Calculated properties

Crystal	Case	Theory	Result	measured
löllingite-type RuAs2	-1.5% (100) biaxial strain	PET-OMat-S (machine-learned potential)	average lattice thermal conductivity at 300 K 30.16 W m-1 K-1; lattice thermal conductivity (κ_xx + κ_yy + κ_zz)/3 at 300 K with one isotope per element 32.00 W m-1 K-1	unstrained RuAs2 (Pnnm): thermal conductivity = 16 W/(m K) (polycrystal, 295 K, laser flash)
cristobalite-type BPO4	+3% (100) biaxial strain	PET-OMAD-S+D3(BJ) (machine-learned potential)	average lattice thermal conductivity at 300 K 40.51 W m-1 K-1; lattice contribution to the thermal conductivity normal to the c axis at 300 K 41.23 W m-1 K-1; c-axis phonon thermal conductivity κ_ph at T = 300 K 39.09 W m-1 K-1; lattice thermal conductivity (κ_xx + κ_yy + κ_zz)/3 at 300 K with one isotope per element 40.69 W m-1 K-1	-